DFT results

AlAs2In2Sb in Imm2, no. 44
functional: PBEsol0
computed band gap: 1.10 eV

AlGaLa2O6 in P4/mbm, no. 127
functional: PBE+D3(BJ)
remark: doubtful: it includes the strain energy of another functional's geometry
energy of formation: -3.13 eV/atom

α-Mg, under 1.5 GPa
functional: RPBE
volume: 22.7 Å³/atom
expt.: Mg (P63/mmc) at ambient pressure: volume 23.24 Å³/atom (diffraction)

SnSiO4 in C2/m
functional: mBJ
mean electron mass: 0.37 m_e

CrFeN2 in P-4m2, no. 115, in the VFeN2 lattice
functional: PBEsol
remark: doubtful
largest spin moment on one atom: 1.401 μB

Co in Fm-3m, no. 225
functional: PBE
mean Fermi velocity: 3.695 10⁵ m/s
spin polarisation near the Fermi level: -74.44 %
shear modulus (Hill average): 101.1 GPa
elastic constant C44: 142.8 GPa
largest spin moment on one atom: 1.680 μB
transverse speed of sound in a polycrystal: 3.355 km/s
expt.: C44 92 GPa (298 K); Co (P63/mmc): shear modulus 76.5 GPa, transverse speed of sound 3000 m/s; Co (cubic close-packed (fcc), nanocrystalline, Fm-3m): ordered moment 1.8 μB (film, 21.6 nm, for Co, 300 K, SQUID magnetometry)

Cd5HgSe2Te4 in P3m1
functional: PBEsol
volume: 32.2 Å³/atom

CuGaS2 in R-3m, no. 166, ε_biax = -1.5% in the (0001) plane
functional: r2SCAN
volume: 15.3 Å³/atom
expt.: unstrained CuGaS2 (I-42d): volume 18.72 Å³/atom (diffraction)

Ba2SnTiO6 in Amm2
functional: PBEsol
volume: 13.5 Å³/atom

Cu3Au-type Ir3Nb
functional: PBE
elastic constant C44: 251.2 GPa
Poisson's ratio (Hill average): 0.233
longitudinal speed of sound in a polycrystal: 5.696 km/s
transverse speed of sound in a polycrystal: 3.362 km/s
elastic Debye temperature: 449.4 K

CdCl4Pb in P2/m, no. 10
functional: GLLB-SC
hole mass (harmonic mean over directions): 1.506 m_e

AlCu in P3m1
functional: PBE
volume: 13.9 Å³/atom
expt.: AlCu (C2/m): volume 14.03 Å³/atom (diffraction)

cubic BaO3Sn in Pm-3m, no. 221, ε_biax = -2.4% in the (110) plane
functional: PBE
lowest optical phonon at the zone centre (negative if imaginary): 116.0 cm⁻¹

BrCaCsI2 in Pmmm, no. 47, ε_biax = -1% in the (001) plane
functional: PBEsol
remark: without LO-TO splitting
top optical phonon: 244 cm-1

lonsdaleite (C) in P6_3/mmc, no. 194, ε_biax = -2% in the (0001) plane
functional: PBE
mean electron mass: 0.38 m_e
expt.: unstrained C (diamond, Fd-3m): electron mass 0.386 m_e (single crystal, conductivity, time-resolved cyclotron resonance)

sinoite (N2OSi2), +2% strain applied along the [001] axis
functional: PBEsol+D3
energy relative to the unstrained cell: 4.089 meV/atom
uniaxial stress, positive in tension: 5.901 GPa

AsTa in I4_1md, no. 109
functional: PET-OMat-S (machine-learned potential)
remark: without LO-TO splitting
top optical phonon: 254 cm-1
expt.: highest zone-centre phonon 261 cm⁻¹ (at room temperature, by polarised Raman scattering, on a single crystal)

Ba3GeTe4 in Pm-3m, no. 221
functional: PBEsol
hole mass (harmonic mean over directions): 0.362 m_e
shear modulus (Hill average): 17.22 GPa
Young's modulus (Hill average): 44.19 GPa
elastic constant C11: 84.95 GPa
elastic constant C12: 8.34 GPa

Ag3Bi in Pm-3m, no. 221
functional: r2SCAN
density of states within about 0.2 eV of the Fermi level: 0.277 states/eV per atom
mean Fermi velocity: 11.40 10⁵ m/s

AsNiPd in P-62m, no. 189, +3.6% strain applied along the [11-20] axis
functional: rSCAN
density of states within about 0.2 eV of the Fermi level: 0.630 states/eV per atom

FePbRu2 in Fm-3m, no. 225
functional: r2SCAN
remark: doubtful
density of states within about 0.2 eV of the Fermi level: 0.489 states/eV per atom
spin polarisation near the Fermi level: -1.51 %

O3Sc2 in R3m, no. 160
functional: HSE06
computed smallest direct gap: 5.277 eV
expt.: O3Sc2 (Ia-3): band gap 6.3 eV

Al2As3B4N3 in Amm2, no. 38
functional: r2SCAN+rVV10
mean electron mass: 0.60 m_e

ordered Cd0.4Zn0.6S in R3m, no. 160, ε_biax = -3% in the (11-20) plane
functional: mBJ
hole mass (harmonic mean over directions): 0.744 m_e